compound  symmetry  expt.  theory  remark  ω_max(Γ) [cm-1]
cubic Ce₂O₃  -  Ce2O3 (P-3m1): highest zone-centre phonon 409 cm⁻¹ (powder, Raman spectroscopy)  r2SCAN+U  without LO-TO splitting  511
tetragonal BiSr₄PO  I4mm  -  r2SCAN+rVV10  without LO-TO splitting  331
orthorhombic AlInSe₃  Cmc2₁  -  r2SCAN+rVV10  without LO-TO splitting  399
monoclinic Ac₂CeRb₃S₆  C2/m  -  r2SCAN+rVV10  without LO-TO splitting  243
BaPtO3  P63mc  -  r²SCAN  without LO-TO splitting  624
rhombohedral Sc₂S₃  R3̄  -  r²SCAN  without LO-TO splitting  353
rhombohedral BaSnB₂O₆  R3̄  -  r²SCAN  without LO-TO splitting  1240
CH3LiO3  Pna21  -  r2SCAN+rVV10  without LO-TO splitting  3484